DFT results

ordered Hf0.6Zr0.4S0.8Se1.2 [Cm, monoclinic], nanosheet, 1-layer by sX-LDA -> calculated minimum direct band gap 1.083 eV
intermetallic Sr2Pd3AuGa4 [P-4m2, tetragonal], Al-on-Ga substitution (site 1 of 3), 1-in-16 replacement by r2SCAN meta-GGA -> substitution energy -0.06 eV
ordered Nb2In0.5Ga0.5B [P-6m2, hexagonal], Ge-on-In substitution, 1-in-4 replacement by vdW-DF3-opt1 (remark: doubtful: it includes the strain energy of another functional's geometry) -> substitution energy -0.31 eV
WMoPt4 [P4/mmm] by PET-OMAD-S (machine-learned potential) -> elastic stiffness constant C44 111.7 GPa, Hill-averaged Poisson ratio 0.324, longitudinal wave velocity of the polycrystalline aggregate 4.615 km s⁻¹, polycrystalline shear wave velocity 2.356 km s⁻¹, Debye characteristic temperature from elastic data 318.5 K
strontium iridium indium oxide (Sr2IrInO6) [C2/m, monoclinic], neutral O vacancy (4-fold site), supercell of 30 atoms by DFT (PBEsol) -> electronic DOS in a window of about ±0.4 eV centered on the Fermi energy 0.510 states/eV per atom, spin polarization near EF -35.44 %, total spin moment ms of the cell 3.964 Bohr magnetons, largest local spin magnetic moment μ_spin 0.705 Bohr magnetons
intermetallic Cu4Al [P-3m1, trigonal], (0001) facet, film thickness 20.3 Å by DFT (PBEsol) -> γ_surf 1.67 J m⁻²
barium copper silicide (BaCu2Si) [R-3m, rhombohedral] by vdW-DF-cx -> electronic DOS in a window of about ±0.4 eV centered on the Fermi energy 0.441 states/eV per atom
intermetallic V2Mo13 [P-1, triclinic], (1 1 0) facet, film thickness 8.3 Å by DFT (PBEsol) -> γ_surf 3.62 J m⁻²
intermetallic RhPt3 [R-3m, rhombohedral], (11-20) facet, film thickness 5.5 Å by HSE06 hybrid DFT -> calculated band gap Eg 0.00 eV
La3ScO6 [Amm2], Cl substituting for O (next to 2 Sc), 1 in 18 by r2SCAN+D3(BJ)-ATM -> calculated largest gap near EF 3.751 eV, calculated energy gap between occupied and unoccupied states 0.215 eV
SrHfB2C2 [P-3m1, trigonal], neutral C vacancy, supercell of 24 atoms by r2SCAN meta-GGA -> average nearest-neighbor outward relaxation at the defect site 0.112 angstrom, max. displacement of host atoms 0.119 angstrom
CaRh2Al2 [P4/mbm], (100) surface, 7.4 Å film by r2SCAN meta-GGA -> electronic DOS in a window of about ±0.2 eV centered on the Fermi energy 0.429 states/eV per atom
φ-AgIn2, As-on-In substitution, 1-in-16 replacement by r2SCAN+rVV10 -> substitution energy 0.31 eV
intermetallic PdAg3 [P6_3/mmc, hexagonal] by r2SCAN meta-GGA -> cell parameter a 5.725 angstrom, c 4.686 angstrom, volumetric mass density 10.74 g/cc, avg. NN distance rNN 2.846 angstrom, shortest interatomic distance d_min 2.841 angstrom
Hf2ZnIn, (110) film, about 8 Å thick by HSE06 hybrid DFT -> calculated band gap Eg 0.00 eV
Sr3RuSb2O6 [P-3m1] by HSE06 hybrid DFT (remark: doubtful: it includes the strain energy of another functional's geometry) -> formation enthalpy -1.73 eV per atom
hafnium manganese germanide (Hf2Mn3Ge4) [Fmmm, orthorhombic] by r2SCAN-L -> magnetic moment 0.58 Bohr magnetons per atom
wurtzite InN [P63mc] by MACE-MPA-0+D3(BJ) (machine-learned potential) -> mean atomic volume 15.8 Å^3/atom [measured: volume 15.39 Å³/atom (diffraction)]
Ba2Cu3Se2O2 [I4/mmm], (100) surface, 8.0 Å film by vdW-DF2 (remark: doubtful: it includes the strain energy of another functional's geometry) -> γ_surf 0.55 J m⁻²
intermetallic Zn2Al7 [P-31m, trigonal], Ni-on-Zn substitution, 1-in-6 replacement by rev-vdW-DF2 (remark: doubtful) -> electronic DOS in a window of about ±0.4 eV centered on the Fermi energy 0.348 states/eV per atom
wolframite-type scandium tantalate by MACE-MPA-0 (machine-learned potential) -> mean atomic volume 12.0 Å^3/atom
niobium trisulfide-I, Ge-on-S substitution (site 4 of 6), 1-in-24 replacement by GW (G₀W₀@r2SCAN) -> calculated largest gap near EF 0.821 eV, calculated energy gap between occupied and unoccupied states 0.821 eV [measured: undoped NbS3 (P-1): band gap 1.0 eV (photoconduction edge)]
Y6SbP2Se3 [P-1, triclinic], Br-on-P substitution, 1-in-6 replacement by HSE06 hybrid DFT -> substitution energy 1.77 eV
PdAg5Sn2 [P3m1], neutral Sn vacancy (next to 3 Ag, 3 Pd and 6 Sn), 32-atom cell, from the pure elements by HSE06 hybrid DFT (remark: doubtful: it includes the strain energy of another functional's geometry) -> formation energy 0.05 eV
YZrZn2 [Fm-3m] by BEEF-vdW -> electronic DOS in a window of about ±0.2 eV centered on the Fermi energy 1.077 states/eV per atom, average electron speed at the Fermi level 2.395 10⁵ m/s
Ca5MgTe5S [Cm, monoclinic] by PBE0 -> calculated band gap Eg 3.07 eV
strontium gold germanide (SrAu3Ge) [C2/m, monoclinic] by r2SCAN+SOC (remark: doubtful: the average over energy may be far from the value at the Fermi level itself, and can even change the other way) -> electronic DOS in a window of about ±0.4 eV centered on the Fermi energy 0.364 states/eV per atom
zirconium sulfide (Zr5S2) [C2/c, monoclinic], (0 0 1) facet, film thickness 15.9 Å by BEEF-vdW -> WF 3.73 eV
Cu4PbGeS4Se2 [Cm] by DFT (PBEsol) -> electronic DOS in a window of about ±0.4 eV centered on the Fermi energy 0.337 states/eV per atom, excess enthalpy over a mechanical mixture of Imm2 Cu2GeS2Se and Imm2 Cu2PbS2Se 12.35 meV/atom
ordered Co3Al1.5Ga2.5 [Pm, monoclinic] by r2SCAN meta-GGA -> calculated band gap Eg 0.00 eV
LaYSc6 [P-6m2], neutral Sc vacancy (site 2 of 2), 24-atom cell by r2SCAN meta-GGA -> average nearest-neighbor outward relaxation at the defect site 0.009 angstrom, max. displacement of host atoms 0.359 angstrom
barium indium germanide (Ba3In2Ge4) [C2/m, monoclinic], Sb-on-Ge substitution (next to 3 In), 1-in-12 replacement by SevenNet-l3i5 (machine-learned potential) -> substitution energy -0.42 eV